Computed values

formula & symmetry & case & method & result & experimental value \\
\hline
Se & P3121 & +2% biaxial strain in the (0001) plane, other dimensions held & PBE+D3(BJ) & min. optical phonon freq. at Γ (imag. as negative) 117.8 cm^-1 & - \\
Ti$_3$V$_2$N$_5$ & R-3m & [0001] axis strained uniaxially by +1% & r²SCAN & uniaxial normal stress (compression negative) 4.249 GPa & - \\
GeSiSb$_2$O & Cc & [001] axis strained uniaxially by +2% & GGA-PBEsol & average volume per atom 24.2 Å³ per atom & - \\
Au$_3$CuSn$_4$ & C2/m & +1% equibiaxial strain in (001) & optB88-vdW & average DOS within approximately ±0.2 eV of the Fermi level 0.359 states/eV per atom; energy relative to the unstrained structure 1.380 meV/atom; average of the two in-plane principal stresses (tension taken as positive) 0.862 GPa & - \\
Bi4Sb2Se9 & - & sheet & GGA-PBEsol & average nearest-neighbor distance 2.843 angstrom; vertical distance between the top and bottom atoms 7.021 angstrom; lattice parameter a 4.071 angstrom; b-axis lattice constant 21.20 angstrom; mean first-shell distance at the Se site 2.926 angstrom & - \\
β-Sn & I41/amd & - & GGA-PBEsol & average volume per atom 26.7 Å³ per atom & volume = 27.05 Å³/atom (diffraction) \\
Ti$_7$NiSi$_8$ & Pm & +1.2% equibiaxial strain in (001) & r²SCAN & lattice parameter a 6.451 angstrom; b-axis lattice constant 3.678 angstrom; lattice constant c 9.863 angstrom; mass density 4.391 g/cc; average nearest-neighbor distance 2.464 angstrom; min. Ti–1NN distance 2.489 angstrom & - \\
Cd3Hg3Se2Te4 & P3m1 & - & Stillinger-Weber (force field) & average volume per atom 31.7 Å³ per atom & - \\